DFT results

With OFR2, we obtain for tetragonal FeCo₂Ga (P4/mmm) (remark: doubtful: it includes the strain energy of another functional's geometry) a formation energy per atom of -0.21 eV atom⁻¹. As measured, FeCo2Ga (Fm-3m) has a formation enthalpy of -103 kJ/mol (give or take 0.027, at 298 K, by direct synthesis calorimetry).
Calculations on tetragonal ZnRuPd₆ (P4/mmm) with DFT-PBEsol yield a net magnetization of 0.20 μ_B/atom.
With DFT-PBEsol, we obtain for CsCl-type PtAl a cell volume per atom of 14.3 Å³ per atom.
Calculations on hexagonal CaGaAl (P6₃/mmc) (lattice parameters set to CaGaSn values) with DFT-PBEsol yield a density of states N(E) averaged over approximately E_F ± 0.4 eV of 0.498 states/eV per atom.
With DFT-HSE06, we obtain for trigonal In₃Ag₂Co₂Sb₃ (P3m1) (uniaxial strain ε = -1.2% along [11̄00]) a density of states N(E) averaged over approximately E_F ± 0.2 eV of 0.369 states/eV per atom, a ΔE vs. the undeformed cell of 0.435 meV per atom and a longitudinal stress in uniaxial tension (+) or compression (−) of -0.611 GPa.
Calculations on Nb4Al3Mo2 (P-3m1) with DFT-r2SCAN yield a formation energy per atom of -0.15 eV atom⁻¹.
Calculations on SrZnSSe (R3m) with DFT-r2SCAN yield a formation energy per atom of -1.39 eV atom⁻¹.
Calculations on monoclinic YScTe₄ (C2/c) with DFT-PBEsol yield a formation energy per atom of -1.12 eV atom⁻¹.
With r2SCAN+SOC, we obtain for orthorhombic TaGeW₂Si₂ (Amm2) a density of states N(E) averaged over approximately E_F ± 0.2 eV of 0.513 states/eV per atom.
Calculations on rhombohedral Pt₃PdTe₈ (R3̄m) with rev-vdW-DF2 yield a cell volume per atom of 26.7 Å³ per atom.
With DFT-PBEsol, we obtain for monoclinic BaLaNiAsO₆ (Cm) an average distance from the As site to its 6 nearest neighbors of 1.872 Å.
With mBEEF, we obtain for trigonal Ge₃SSe₃Te₂ (P3m1) a calculated band gap of 0.00 eV.